## CoF6Rh (R-3, #148)
HSE06 results
largest spin moment on one atom: 2.752 μB

## MoTe4V (P-6m2, #187)
SCAN results
largest spin moment on one atom: 1.311 μB

## NbReSSe3 (P3m1)
r2SCAN+rVV10 results
largest spin moment on one atom: 0.666 μB

## Ni2O6SbSc (R3, #146), -1.5% biaxial strain in the (11-20) plane
vdW-DF2 results
remark: not the ground state
largest spin moment on one atom: 1.580 μB
measured: Ni2O6SbSc (R3): ordered moment = 1.87 μB (for Ni, in a helical model with equal moments, at 1.7 K, by neutron diffraction, on a powder)

## MnPbO3 (R-3)
vdW-DF2 results
largest spin moment on one atom: 2.618 μB

## AsCrOSi (P4/nmm, #129)
HSE06 results
remark: doubtful: the result may have an error that comes from the set-up or the analysis
largest spin moment on one atom: 3.223 μB

## MnNiO2 (Cmmm, #65), at 4 GPa
HSE06 results
largest spin moment on one atom: 4.404 μB

## CaMnF6 (R-3)
r2SCAN+rVV10 results
remark: doubtful: it relaxed to a cell whose proportions differ from the given one's by over 8%
largest spin moment on one atom: 2.567 μB

## Sc3VO4Br4 (Fmm2), at 3 GPa
DD-RSH-CAM results
largest spin moment on one atom: 1.688 μB

## CsErS2 (R-3m, #166), +2.4% biaxial strain in the (0001) plane
r2SCAN0 results
largest spin moment on one atom: 2.954 μB

## BaMnSn (P4/nmm, #129)
TASK results
largest spin moment on one atom: 4.409 μB

## MgVO3 (Cmcm), -1% uniaxial strain along [001]
HISS results
largest spin moment on one atom: 0.782 μB
energy relative to the unstrained cell: 0.989 meV/atom
uniaxial stress, positive in tension: -2.316 GPa

## IrMg3Sc4 (P4/mmm, #123)
BEEF-vdW results
remark: doubtful
largest spin moment on one atom: 0.168 μB

## LaNiSb (F-43m, #216), on the lattice of LuNiSb
WC results
largest spin moment on one atom: 0.000 μB

## GdLaN2 (R-3m, #166)
HSE06 results
largest spin moment on one atom: 7.000 μB

## O6PbRuTe (P312, #149), +2% biaxial strain in the (0001) plane, other dimensions held
HISS results
largest spin moment on one atom: 1.403 μB
energy relative to the unstrained cell: 13.24 meV/atom
mean in-plane stress, positive in tension: 7.247 GPa

## CaMnCr4Se8 (F-43m), -1% uniaxial strain along [111]
HSE06 results
largest spin moment on one atom: 4.550 μB
energy relative to the unstrained cell: 0.512 meV/atom
uniaxial stress, positive in tension: -0.704 GPa

## cupric selenite (P-1, #2), at 4 GPa
r2SCAN+D3(BJ) results
remark: not the ground state
largest spin moment on one atom: 0.674 μB
measured: CuSeO3 (monoclinic, P21/c) at ambient pressure: ordered moment = 0.73 μB (for Cu, 1.5 K, neutron diffraction)

## CuCrSe2 (R3m), at 10 GPa
v2-sregTM results
largest spin moment on one atom: 2.894 μB

## MnPbRb2S4 (I-42m, #121)
AM05 results
remark: not the ground state
largest spin moment on one atom: 4.225 μB

## AgCuO4V2 (P-6m2, #187)
HSE03 results
remark: doubtful: it relaxed to a cell whose proportions differ from the given one's by over 8%
largest spin moment on one atom: 1.675 μB

## Cs2F5Mo (P4/mmm, #123), -0.75% biaxial strain in the (001) plane
LDA results
remark: not the ground state
largest spin moment on one atom: 2.517 μB

## CrF6Y (R-3, #148)
r2SCAN results
largest spin moment on one atom: 2.546 μB

## F6OsRb (R-3m, #166)
vdW-DF2 results
largest spin moment on one atom: 1.998 μB

## NiZrF6 (Fm-3m)
PBEsol results
largest spin moment on one atom: 1.713 μB

## gamma-dinickel orthosilicate, -1.6% biaxial strain in the (110) plane
optB88-vdW results
largest spin moment on one atom: 1.560 μB
measured: unstrained Ni2SiO4 (Pnma): ordered moment = 2.03 μB (for Ni, 2 K, neutron powder diffraction)

## MnNaSb (P4/nmm, #129)
WC results
largest spin moment on one atom: 3.923 μB
measured: ordered moment = 4.08 μB (for Mn, at 24 K, by neutron diffraction)

## corundum-type divanadium trioxide, -3.6% biaxial strain in the (10-10) plane
HSE06 results
largest spin moment on one atom: 1.633 μB
energy relative to the unstrained cell: 27.80 meV/atom
mean in-plane stress, positive in tension: -12.40 GPa
measured: unstrained V2O3 (R-3c): ordered moment = 1.2 μB (for V)

## CuC4N2H4Cl2 (C2/m, #12), at 1.5 GPa
r2SCAN+D3(BJ) results
largest spin moment on one atom: 0.608 μB

## VTe2 (P-6m2)
LDA results
largest spin moment on one atom: 1.065 μB

## cesium sodium iron chloride double perovskite
revTPSS results
largest spin moment on one atom: 3.919 μB
measured: ordered moment = 3.4 μB (for Fe, 1.5 K, neutron powder diffraction)

## BiCrF6 (R-3, #148)
PBEsol+U results
largest spin moment on one atom: 2.891 μB